DFT results

1. TiNi2P2 (space group P-3m1, trigonal): MACE-MPA-0 (machine-learned potential) c44 72.14 GPa, ν_H 0.296, aggregate compressional wave velocity V_P 6.501 km/s, shear sound speed (polycrystalline) 3.498 km/s, elastic-constant Debye temperature T_D 489.4 K
2. Pb2AlTaO6 (space group Fm-3m), at 6 GPa: HSE06 calculated band-gap energy 3.8 eV
3. SrAs2O6 (space group C2/m, monoclinic): r2SCAN (remark: without LO-TO splitting) highest-frequency Γ mode without LO–TO splitting 853 cm⁻¹
4. KAgSe (space group P4/nmm, tetragonal), +1.8% shear strain between [001] and [110]: HSE06 ⟨d_NN⟩ 2.982 Å, smallest first-neighbour distance of selenium 2.804 Å, d_max from Se to its first coordination shell 2.814 Å
5. Cu3Sn (space group P6_3/mmc, hexagonal): AM05 (remark: doubtful: it includes the strain energy of another functional's geometry) formation energy from the elements 0.0 eV per atom [lab value: Cu3Sn (ε): formation enthalpy -33 kJ/mol (298 K)]
6. MgSc2In (space group Pmmm, orthorhombic): PBEsol (remark: doubtful) average Fermi velocity 2.330 10⁵ m/s
7. KNa2Ag3SbP (space group R3m, rhombohedral): BEEF-vdW hole conductivity effective mass (directional harmonic mean) 0.390 m0
8. rutile VO2, at 5 GPa: PBEsol+DMFT largest paramagnetic-state d-shell local moment at long times 0.614 Bohr magnetons, largest instantaneous d-shell magnetic moment 1.571 Bohr magnetons, mass enhancement factor 1.958
9. AuCuGa2O4 (space group P-6m2), at 4 GPa: r2SCAN V/N 11 Å³/atom
10. BaCu2Al (space group P6_3/mmc, hexagonal): PET-OMat-S (machine-learned potential) lowest zone-center optical phonon frequency (negative if imaginary) 35.13 cm⁻¹
11. ZrSc3Mo6Cr2 (space group R3m, rhombohedral): HSE06 calculated band-gap energy 0.0 eV
12. defect chalcopyrite MnGa2Se4: LDA (remark: without LO-TO splitting) highest-frequency Γ mode without LO–TO splitting 255 cm⁻¹ [lab value: highest zone-centre phonon 255.3 cm⁻¹ (single crystal, 295 K, polarised Raman)]
13. MgHg4SSeTe3 (space group Cm, monoclinic): PET-MAD-S 1.6+D3(BJ) (machine-learned potential) compression modulus 44 GPa
14. TiAlN2 (space group I41/amd): HSE06 DOS within ~0.2 eV of E_F 0.203 states/eV per atom
15. Co2Pt2IrAl (space group P4mm, tetragonal): HSE06 (remark: without LO-TO splitting) highest-frequency Γ mode without LO–TO splitting 356 cm⁻¹
16. SrVP2O8 (space group C2/m, monoclinic): TASK magnetization M 0.1 μB/atom
17. K2HSCl (space group P2_1/m, monoclinic), on the lattice of K2HSBr: r2SCANh calculated band-gap energy 4.6 eV
18. Y3NiAl4 (space group Im-3m, cubic): WC calculated band-gap energy 0.0 eV
19. HgTe (space group P42/mnm), +1.5% biaxial strain in the (001) plane, other dimensions held: optPBE-vdW (remark: without LO-TO splitting) highest-frequency Γ mode without LO–TO splitting 119 cm⁻¹ [lab value: HgTe (zinc blende, F-43m): highest zone-centre phonon 116 cm⁻¹ (film, 1.5 K, resonant Raman scattering)]
20. ScAl4N5 (space group I4/m, tetragonal): HSE06 calculated band-gap energy 3.6 eV [lab value: Al0.8Sc0.2N (alloy, P63mc): band gap 5.0 eV (film, absorption edge from spectroscopic ellipsometry)]
21. Co2Ga3 (space group P-3m1, trigonal): HSE06 lowest zone-center optical phonon frequency (negative if imaginary) 144.3 cm⁻¹
22. MgCd2HgTe4 (space group P-42m, tetragonal): PBEsol lowest zone-center optical phonon frequency (negative if imaginary) 24.63 cm⁻¹
23. Na2PbGeSe4 (space group Cm): HSE06 smallest first-neighbour distance of germanium 2.352 Å, d_max from Ge to its first coordination shell 2.397 Å
24. NiB4 (space group R-3m, rhombohedral), -2% biaxial strain in the (0001) plane: HSE06 calculated band-gap energy 0.0 eV
25. Ca2VO3 (space group Immm, orthorhombic), -0.8% uniaxial strain along [010]: r2SCAN V/N 12 Å³/atom
26. CBrN (space group Pmmn, orthorhombic), at 6 GPa: rVV10 (remark: without LO-TO splitting) highest-frequency Γ mode without LO–TO splitting 2181 cm⁻¹ [lab value: CBrN (Pmmn) at ambient pressure: highest zone-centre phonon 2190 cm⁻¹ (polycrystal, 78 K, Raman)]
27. MgYAlGe2 (space group P3m1, trigonal): HSE06 DOS within ~0.2 eV of E_F 0.105 states/eV per atom
28. NiAu4Cu (space group P4/mmm, tetragonal): r2SCAN calculated density 16.42 g/cm^3, ⟨d_NN⟩ 2.652 Å, cell length a 2.902 Å, cell parameter along the c axis 10.93 Å, Cu-site bond length averaged over the 12 nearest neighbours 2.748 Å
29. Hf2SiN (space group Immm, orthorhombic): HSE06 lowest zone-center optical phonon frequency (negative if imaginary) -39.51 cm⁻¹
30. W2Ni (space group I4/mcm, tetragonal): EAM (force field) V/N 14 Å³/atom
31. CuMnAs (space group P4/nmm, tetragonal), -1% biaxial strain in the (001) plane: PBEsol (remark: not the ground state) lowest zone-center optical phonon frequency (negative if imaginary) 67.16 cm⁻¹
32. BaMgC2O6 (space group R-3, rhombohedral): HISS calculated direct band gap 7.246 eV